Computed values

Crystal & Space group & Case & Functional & Result & measured \\
\hline
(112)-oriented tetragonal ordered Ba₀.₂Ca₀.₈S surface & I4/mmm & - & r²SCAN & surface energy 0.44 J/m2 & - \\
β-Si₃N₄ & P6₃/m & - & GW (G0W0@r2SCAN) & theoretical band gap 6.74 eV & Si3N4 (amorphous): band gap = 5.0 eV (stoichiometric) \\
trigonal Co₂TaSbO₆ & P3̄ & - & r2SCAN+U+rVV10 & bulk modulus 59 GPa & - \\
(021̄)-oriented triclinic Y₅TaWO₁₂ surface & P1̄ & - & r²SCAN & surface energy 1.15 J/m2 & - \\
Al4BiSb3 & I-42m & - & r2SCAN+rVV10 & bulk modulus 55 GPa & - \\
tetragonal Ti₉Si₅Te₂ & P4₂/mcm & - & r²SCAN & volume 16.4 Å³/atom & - \\
cubic Ba₉Ir₂ & Im3̄ & - & r2SCAN+rVV10 & density 4.75 g/cm³; cohesive energy 3.28 eV/atom; states at Fermi level 1.087 per eV per atom & - \\
orthorhombic Ga₃SbAs₂ & Cmc2₁ & - & HSE06 & theoretical band gap 0.52 eV & - \\
monoclinic KNaAl₂Te₂S₂ & C2/c & - & r2SCAN+rVV10 & volume 29.0 Å³/atom & - \\
orthorhombic Ba₃Sb₂O & Pbam & - & HSE06 & theoretical least direct gap 1.04 eV & - \\
hexagonal YCo₃Ni₂ & P6/mmm & - & r²SCAN & density 7.78 g/cm³; energy above competing phases 49 meV/atom; cohesive energy 4.75 eV/atom; states at Fermi level 0.90 per eV per atom & - \\
tetragonal KRhSb & P4/nmm & - & r²SCAN & formation energy -0.49 eV/atom & - \\
Zn4PSeSCl & Pc & (10-1) surface & r²SCAN & surface energy 0.39 J/m2 & - \\
PbTiO3 & R-3 & - & r²SCAN & shear modulus 22 GPa; Young's modulus 54 GPa & PbTiO3 (P4mm): Young's modulus = 81 GPa (298 K) \\
Ca6Sb(BO3)2As & P-3m1 & - & r²SCAN & net magnetic moment 0.00 μB/atom & - \\
cubic AuBiSb & P2₁3 & - & r²SCAN & net magnetic moment 0.00 μB/atom & - \\
trigonal Cu₇Se₄ & P3̄m1 & - & r²SCAN & formation energy -0.15 eV/atom & - \\
V3O5 & P2/c & - & r2SCAN+U & volume 10.3 Å³/atom & volume = 10.24 Å³/atom (diffraction) \\
hexagonal AcBeGe & P6₃/mmc & - & r²SCAN & volume 22.9 Å³/atom & - \\
rhombohedral RbSbTeSe & R3m & - & r2SCAN+rVV10, with faces that a learned potential relaxed and DFT didn't & formation energy of a 5 nm particle, from slabs that a learned potential relaxed and DFT didn't -0.613 eV per atom & - \\
(102̄)-oriented monoclinic LiLa₂RuO₆ surface & P2₁/c & - & r²SCAN & surface energy 1.06 J/m2 & - \\
monoclinic RuC₂O₂Cl₂ & C2/c & - & GW (G0W0@r2SCAN) & theoretical band gap 5.03 eV & - \\
orthorhombic Mg₂Pd₅Hg₅Te₂ & Cmcm & - & r²SCAN & net magnetic moment 0.00 μB/atom & - \\
CaCo3As8O16 & P-4n2 & - & r2SCAN+U & formation energy -1.50 eV/atom & - \\
rhombohedral Y₂C & R3̄m & - & PBEsol & bulk modulus 63 GPa & - \\
monoclinic AgPt₂SeS₂ & C2/m & neutral silver monovacancy (V_Ag), Ag-rich growth conditions & r2SCAN+rVV10 & formation energy 0.92 eV & - \\
triclinic AgBi₂TaTe₂O₁₀ & P1̄ & - & HSE06 & formation energy -1.36 eV/atom & - \\
(202̄1)-oriented Fe2P-type Pt₂Ge surface & - & - & r²SCAN & surface energy 1.24 J/m2 & - \\
orthorhombic ZnSe₂O₅ & Pbcn & temperature: 300, carriers: holes, doping: 19 & r²SCAN & mobility of holes at 300 K by AMSET along the second-best axis 4 cm²/(V s); share of polar phonons in the pure crystal's scattering of holes at 300 K 99 %; rate at which polar phonons scatter holes in the pure crystal at 300 K 182.0 per ps; mobility with 10¹⁹ holes per cm³ at 300 K by AMSET 8 cm²/(V s); conductivity with 10¹⁹ holes per cm³ at 300 K by AMSET 13 S/cm; peak power factor with holes at 300 K by AMSET along the best axis 11.2 μW/(cm K²) & - \\
HgCd4Se5 & P3m1 & - & r2SCAN+rVV10 & density 6.08 g/cm³; energy above competing phases 7 meV/atom; cohesive energy 2.58 eV/atom & - \\
CaMgSn2N4 & R-3m & (01-18) surface & r2SCAN+rVV10 & surface energy 1.19 J/m2 & - \\
GdCuGe24Si32BP5 & P1 & - & r²SCAN & density 3.79 g/cm³; energy above competing phases 123 meV/atom; cohesive energy 4.25 eV/atom & - \\